[r2SCANh] Bi1 F16 Na1 Nb4 O4 (C2, No. 5): cell volume per atom = 14.9 Å^3/atom
[DD-r2SCANH] rock-salt MgS (Fm-3m): DD-r²SCANH direct–fundamental gap difference Eg,dir − Eg = 1.14 eV
[HSE] Ge2 Na5 Se5 (P-1, No. 2): theoretical Eg = 2.14 eV
[r²SCAN] Mg2 N7 Ti5 (C2/m, No. 12): lowest of the three principal plasma energies = 2.94 eV, ratio of the two largest principal plasma energies (smaller/larger) = 0.93, fraction of incident solar radiation absorbed by a flat surface = 52 %, luminous transmittance in daylight (10 nm film) = 69 %, plasmonic quality factor −ε1/ε2 at 633 nm = 0.00, reflectivity at 633 nm = 20 %
[HSE06, on the structure from r2SCAN] lithium aluminate (LiAlO₂) (R-3m, No. 166): high-frequency dielectric constant (HSE06) = 2.75
[r2SCAN+rVV10] ordered PbTe₀.₅Se₀.₅ (R-3m, No. 166): theoretical Eg = 0.80 eV [expt.: PbTe0.5Se0.5 (alloy, Fm-3m): band gap 0.3 eV (300 K, optical gap)]
[Boltzmann equation in PET-MAD, on a structure that the potential relaxed and DFT didn't] ordered Ge₀.₂Si₀.₈C (I-4, No. 82), temperature: 300: orientationally averaged κph at T = 300 K from the BTE with MLIP force constants = 171.75 W m-1 K-1, κL along the highest-κL direction (BTE, MLIP, 300 K) = 175.27 W m-1 K-1, smallest principal value of the MLIP-based BTE lattice thermal conductivity tensor at 300 K = 164.71 W m-1 K-1, ratio of maximum to minimum directional lattice thermal conductivity at 300 K from the Boltzmann transport equation with a machine learning interatomic potential = 1.06, mean lattice contribution to the thermal conductivity at 300 K with all elements monoisotopic (Boltzmann equation, machine-learnt potential) = 207.69 W m-1 K-1, average phonon linewidth-to-frequency ratio at 300 K from the Boltzmann transport equation with a machine-learned interatomic potential = 0.19 %
[r²SCAN] Ba4 Br1 I3 K8 S1 Se11 Y4 (Pm, No. 6): formation enthalpy = -2.01 eV/atom
[G₀W₀@r2SCAN] In3 Sb2 Sn3 (P-4m2, No. 115), start: r²SCAN: excited-electron lifetime at 2 eV from one-shot GW = 14.3 fs, inelastic mean free path (IMFP) of 2 eV electrons from G₀W₀ = 8.0 nm, G0W0 hole lifetime at 2 eV = 5.4 fs, G0W0 hole inelastic mean free path at 2 eV = 2.4 nm, inelastic mean free path (IMFP) of 5 eV electrons from G₀W₀ = 2.2 nm
[strained cells' levels (r2SCAN, without spin-orbit coupling)] Ca3 Hg3 Sb4 (I-43d, No. 220), temperature: 300, bands: hse06, carriers: electrons, doping: 19: deformation potential constant E1 for electrons = 0.9 eV
[r2SCAN, static, by perturbation theory] K1 P1 S2 (Cc, No. 9): powder-averaged static SHG coefficient = 5.48 pm/V, static SHG d_max (parallel polarizations) = 9.96 pm/V
[r²SCAN] chalcopyrite LiInS2 (I-42d): formation enthalpy = -1.13 eV/atom
[r2SCAN+rVV10] trifluorosulfonium tetrafluoroborate ((SF₃)(BF₄)) (P2₁/m, No. 11): volumetric mass density = 2.35 g/cm3, energy above the convex hull of competing phases = 19 meV per atom, energy of cohesion = 4.10 eV/atom
[HSE] As1 In1 O6 Si1 (P312, No. 149): theoretical min. direct gap = 4.93 eV, theoretical band gap with SOC = 4.72 eV, volumetric mass density = 5.85 g/cm3, energy above the convex hull of competing phases = 35 meV per atom
[r²SCAN] Nb2 Ta5 (P6/mmm, No. 191): cell volume per atom = 18.8 Å^3/atom
[HSEsol] Ag1 As2 Na1 Th1 (P-3m1, No. 164): formation enthalpy = -0.86 eV/atom
[r²SCAN] Au2 Ba1 Cu3 (P6/mmm, No. 191): total magnetic moment per atom = 0.00 Bohr magnetons per atom
[r2SCAN+U] Be1 Ni1 O2 (P3m1, No. 156): volumetric mass density = 4.95 g/cm3, energy above the convex hull of competing phases = 198 meV per atom
[r²SCAN] Al3 Fe2 Zn1 (C2, No. 5), (010) face: specific surface energy = 1.30 J m⁻²
[GGA-PBEsol] Ac2 In1 Mg1 (Fm-3m, No. 225), (321) face: specific surface energy = 0.83 J m⁻²
[r²SCAN] LiPdAg6 (Fm-3m): bulk elastic modulus = 100 GPa
[r2SCAN+rVV10] Cs1 Rb2 Te4 V1 (P2₁2₁2₁, No. 19): volumetric mass density = 4.34 g/cm3, energy above the convex hull of competing phases = 12 meV per atom, energy of cohesion = 3.12 eV/atom
[r²SCAN] Ti3GaC (Pm-3m): cell volume per atom = 14.2 Å^3/atom
[r²SCAN] MgV2Ir3Sb3 (Imm2): total magnetic moment per atom = 0.00 Bohr magnetons per atom
[HSE] cubic BaTiO3 (Pm-3m): theoretical Eg = 3.26 eV [expt.: band gap 3.41 eV (thermal gap from high-temperature equilibrium conductivity (above 600 C), conductivity minimum vs PO2)]
[r2SCAN+rVV10] Bi1 Se2 Ti1 (R-3m, No. 166), (01-12) face: electron work function = 4.51 eV
[r2SCAN+rVV10] silver tricyanomethanide (AgC₄N₃) (Ima2, No. 46), (010) face: ionisation energy = 6.19 eV
[r2SCAN+rVV10] As3 Li1 Si3 (Cmc2₁, No. 36): formation enthalpy = -0.22 eV/atom
[HSE06+D3] Ag1 Al1 Mg2 Te4 (Pmn2₁, No. 31): theoretical Eg = 2.88 eV
[r²SCAN] Mo1 O6 Rb1 Sb1 (P4₁, No. 76): volumetric mass density = 4.88 g/cm3, energy above the convex hull of competing phases = 21 meV per atom, energy of cohesion = 4.83 eV/atom
[r²SCAN] BePtS2 (P-4m2): total magnetic moment per atom = 0.00 Bohr magnetons per atom
[r2SCAN+U] Ba1 Co1 O8 S2 (C2/m, No. 12): theoretical min. direct gap = 3.81 eV, theoretical band gap with SOC = 3.81 eV